Computed values

Ta3Al5 [No. 47] by PET-MAD-S 1.6 (machine-learned potential) -> bulk modulus 137 GPa
MnCoSn4 [No. 97], biaxial ε∥ = +2.25%, (110) plane by DFT-PBE (remark: doubtful) -> density of states within about 0.4 eV of the Fermi level 0.587 states/eV per atom, largest spin moment on one atom 2.784 μB, energy relative to the unstrained cell 10.01 meV/atom, mean in-plane stress, positive in tension 3.512 GPa
WMoSe2Te2, sheet by PBEsol+SOC (remark: doubtful: it includes the strain energy of another functional's geometry) -> energy of formation -0.35 eV per atom
zinc-blende HgSe [F-43m] by DFT-r2SCAN -> lattice constant a 6.193 Å, density 7.817 g/cm³, mean distance to the nearest neighbour 2.682 Å [measured: a = 6.07 Å (zinc blende, 300 K), density 8.245 g/cm³ (298 K)]
lithium metathioborate [No. 122] by DFT-PBE -> volume 14.9 Å³ per atom
GaIn4As5 [No. 8] by PET-OMAD-S (machine-learned potential) (remark: without LO-TO splitting) -> top optical phonon 238 cm⁻¹ [measured: In0.8Ga0.2As (alloy, F-43m): highest zone-centre phonon 250 cm⁻¹ (far-infrared reflectivity)]
wurtzite aluminum arsenide by DFT (LDA) -> calculated smallest direct gap 1.726 eV [measured: AlAs (cubic, F-43m): smallest direct gap 2.95 eV]
MnFe3 [No. 10] by PET-OMat-S (machine-learned potential) (remark: without LO-TO splitting) -> top optical phonon 313 cm⁻¹
In2GaAlO6 [Cm], +1.6% uniaxial strain along [010], other dimensions held by DFT-PBE -> mean distance to the nearest neighbour 1.935 Å, shortest distance from O to its first shell of neighbours 1.807 Å, longest distance from O to its first shell of neighbours 2.227 Å
Sn2PbSi [No. 115] by TPSS -> volume 33.2 Å³ per atom
magnesium cyanamide [No. 166] by GW (G0W0 from PBE) -> calculated band gap 6.14 eV
PbCdS2 [No. 156], 0.5 GPa by DFT-HSE06 -> calculated band gap 1.88 eV
hcp nickel [No. 194], ferromagnetic order by DFT-PBEsol -> density of states within about 0.4 eV of the Fermi level 1.658 states/eV per atom, spin polarisation near the Fermi level -70.11 %, largest spin moment on one atom 0.643 μB [measured: Ni (Fm-3m): ordered moment 0.62 μB (for Ni, neutron scattering)]
SnSiO4 [No. 216] by LAK (remark: without LO-TO splitting) -> top optical phonon 1119 cm⁻¹
KEuPd5Zn5 [Cmm2] by DFT-PBEsol -> density 8.235 g/cm³, mean distance to the nearest neighbour 2.648 Å, lattice constant a 5.571 Å, lattice constant b 9.460 Å, lattice constant c 8.034 Å, mean distance from the Zn site to its first shell of neighbours 2.587 Å
CdZnTe2 [No. 156], biaxial ε∥ = -0.5%, (0001) plane by PET-MAD-S 1.6 (machine-learned potential) (remark: without LO-TO splitting) -> top optical phonon 176 cm⁻¹
Al3P2As [P3m1], -1% uniaxial strain along [0001] by PET-OMAD-S+D3(BJ) (machine-learned potential) -> volume 20.6 Å³ per atom
AgCu2Sb [No. 216] by DFT-PBEsol -> lowest optical phonon at the zone centre (negative if imaginary) 62.51 cm⁻¹
demicheleite-(Br) (BiSBr) [Pnma], -1% biaxial strain in the (010) plane by PBE+D3(BJ) -> lattice constant a 8.073 Å, lattice constant b 4.082 Å, lattice constant c 9.612 Å, density 6.730 g/cm³, mean distance to the nearest neighbour 2.768 Å, shortest distance from Bi to its first shell of neighbours 2.629 Å [measured: BiSBr (Pnma): a = 8.155, b = 4.064, c = 9.86 Å (powder X-ray diffraction, on the paper's own axes); unstrained BiSBr (Pnma): density 6.83 g/cm³ (298 K, X-ray)]
Sn4S7Se [No. 160] by PET-OMAD-S+D3(BJ) (machine-learned potential) -> volume 22.1 Å³ per atom
anatase (titanium dioxide), biaxial ε∥ = +2%, (001) plane by GFN1-xTB (tight binding) (remark: without LO-TO splitting) -> top optical phonon 496 cm⁻¹ [measured: unstrained TiO2 (anatase, I41/amd): highest zone-centre phonon 639 cm⁻¹ (powder, Raman)]
InGaSe2 [No. 160] by SevenNet-l3i5+D3(BJ) (machine-learned potential) -> elastic constant C44 7.06 GPa
alpha-cristobalite silica [No. 92] by DFT-PBE -> bulk modulus 15 GPa [measured: bulk modulus 11.5 GPa (single crystal, X-ray diffraction under pressure)]
Co4Ni3Cu [No. 47], +3% strain applied along the [010] axis by r²SCAN+rVV10 -> net moment 1.19 μB per atom
tetragonal lead titanate [No. 99] by DFT-PBEsol (remark: doubtful: it relaxed to a cell whose proportions differ from the given one's by over 8%) -> calculated smallest direct gap 2.287 eV
MoSn3S7Te [No. 160] by DFT-PBEsol (remark: doubtful: it includes the strain energy of another functional's geometry) -> energy of formation -0.38 eV per atom
Ni6TaGeSi [P-6] by DFT (LDA) (remark: doubtful: it includes the strain energy of another functional's geometry) -> energy of formation -0.30 eV per atom
LiCuZrS3 [Cmcm], +0.75% biaxial strain in the (001) plane by DFT-PBE -> volume 18.6 Å³ per atom
Sr2HfNbO6 [No. 123] by MACE-MPA-0 (machine-learned potential) -> volume 13.9 Å³ per atom
GeSiS2Se2 [No. 5] by DFT-PBEsol -> transverse speed of sound in a polycrystal 2.050 km/s, elastic Debye temperature 232.4 K
Sr2CrTiO6 [Fm-3m] by SevenNet-0 (machine-learned potential) -> volume 11.9 Å³ per atom
KLiTa2O6 [No. 155] by DFT-PBEsol -> lattice constant a 5.497 Å, lattice constant c 13.76 Å, density 6.974 g/cm³, mean distance to the nearest neighbour 2.074 Å